rock-salt ScSe [Fm-3m] was studied in PBEsol, where its bulk modulus equals 92 GPa. Within PBE, NaH [Fm-3m] is found to have a bulk modulus of 24 GPa. Experiment gives NaH (Fm-3m) a bulk modulus of 19 GPa (NaCl). Within PBEsol, PtCuAl2 [P4/mmm] is found to have a bulk modulus of 168 GPa. Within PET-OMAD-S (machine-learned potential), YTaS4 [P2/c] is found to have a bulk modulus of 78 GPa. CaRu2As2 [I4/mmm] was studied in PBEsol, where its bulk modulus equals 115 GPa. Within PET-OMAD-S (machine-learned potential), Be [P63/mmc] is found to have a bulk modulus of 119 GPa. As measured, it has a bulk modulus of 114.3 GPa (single crystal, 300 K, Reuss value from measured single-crystal elastic constants). Within PET-OMAD-S (machine-learned potential), BeZn3Se4 [P-43m] is found to have a bulk modulus of 65 GPa. Within PET-OMAD-S (machine-learned potential), Ti2HfCN2 [I4/mmm] is found to have a bulk modulus of 256 GPa. SiTiN2 [R-3m] was studied in PET-MAD-S 1.6 (machine-learned potential), where its bulk modulus equals 258 GPa. Within PBEsol, TiMoAlC [P63mc] is found to have a bulk modulus of 176 GPa. Within LDA, ordered Mg0.5Cd0.5Se [P-4m2] is found to have a bulk modulus of 54 GPa. perovskite KZnF3 [Pm-3m] was studied in PET-OMAD-S (machine-learned potential), where its bulk modulus equals 77 GPa. Measurements on KZnF3 (Pm-3m) find a bulk modulus of 77.6 GPa (from measured elastic constants).